Calculated properties

* rhombohedral La2 S6 W1 (R-3), under 1.5 GPa: PET-OMat-S (machine-learned potential) mean atomic volume 21.8 Å³/atom
* monoclinic Mg2 O3 Zn1 (C2/m): PET-OMAD-S (machine-learned potential) mean atomic volume 9.5 Å³/atom
* orthorhombic Al2 Ga1 P2 Sb1 (Imm2): DFT (PBEsol) theoretical bandgap energy 0.67 eV
* Pt4Se7Te (Cm): rev-vdW-DF2 theoretical bandgap energy 0.00 eV
* cubic perovskite SrNbO3 (Pm-3m): PET-OMat-S (machine-learned potential) mean atomic volume 13.7 Å³/atom; vs lab value: SrNbO3 (Pnma): volume 13.07 Å³/atom (diffraction)
* trigonal Al1 In2 Pb1 Sr2 (P3m1), +3.6% [1-100] uniaxial strain: DFT (PBE) density of states N(E) averaged over approximately E_F ± 0.2 eV 0.537 states/eV per atom, ΔE vs. the undeformed cell 3.627 meV atom⁻¹, σ_uniaxial (tensile > 0) 1.000 GPa
* rhombohedral Br1 Cs2 F1 (R-3m): vdW-DF-cx lowest zone-center optical phonon frequency (negative if imaginary) 52.23 cm^-1
* orthorhombic Mn2 O5 Sr2 (Pbam), (010) biaxial strain, ε = +1.5%: DFT (r2SCAN) (remark: not the ground state) mean atomic volume 12.9 Å³/atom; vs lab value: unstrained Mn2 O5 Sr2 (Pbam): volume 12.58 Å³/atom (diffraction)
* monoclinic LaLuO3 (lanthanum lutetium oxide) (C2/m): DFT (PBE) minimum first-shell distance around Lu 2.104 Å, maximum first-shell Lu–neighbour separation r_max 2.246 Å
* orthorhombic Si3 Ta2 V3 (Ibam): DFT (PBE) a 9.643 Å, unit cell dimension b 9.747 Å, c-axis length 4.871 Å
* wurtzite indium monophosphide, +2% (0001) biaxial strain, out-of-plane dimension fixed: WC theoretical bandgap energy 0.38 eV; vs lab value: InP (P63mc): band gap 1.42 eV (nanostructure, 300 K, photoluminescence)
* cubic Ni1 Pt1 (Pm-3m): EAM (force field) (remark: doubtful: the cell is unstable against strain in DFT) Voigt–Reuss–Hill shear modulus 36.74 GPa, isotropic Young's modulus in the Voigt–Reuss–Hill (VRH) scheme 104.1 GPa, c11 215.7 GPa, c12 202.6 GPa, c44 93.22 GPa, polycrystalline Poisson's ratio ν (Hill average) 0.416